Calculated properties

rhombohedral Al4C3 (space group No. 166), P = 4 GPa by GGA-PBEsol -> cell parameter a 3.314 Å, lattice parameter c 24.79 Å, calculated density 3.043 g/cm³, ⟨dNN⟩ 1.951 Å, minimum first-shell distance around C 1.906 Å, largest C–ligand distance in the first coordination shell 2.152 Å [experiment: Al4C3 (D71, R-3m) at ambient pressure: density = 2.95 g/cm³; Al4C3 (R-3m) at ambient pressure: a = 3.338, c = 24.989 Å (X-ray diffraction)]